6H-SiC, uniaxial strain ∥ [11-20]: +0.5%; GFN1-xTB (tight binding); V/N 11.3 Å³ per atom [experiment: unstrained SiC (6-layer polytype, P63mc): volume 10.36 Å³/atom (diffraction)]
SnGe5Si2 [R3m, rhombohedral], +0.75% biaxial strain parallel to (0001); PET-OMAD-S (machine-learned potential); V/N 23.6 Å³ per atom
K3NaS2O8 [P-3m1], at 7.5 GPa; PET-MAD-S 1.6 (machine-learned potential); V/N 12.6 Å³ per atom [experiment: K3NaS2O8 (P-3m1) at ambient pressure: volume 14.59 Å³/atom (diffraction)]
GaBAsSb [Pmm2, orthorhombic]; DFT-LDA; V/N 19.8 Å³ per atom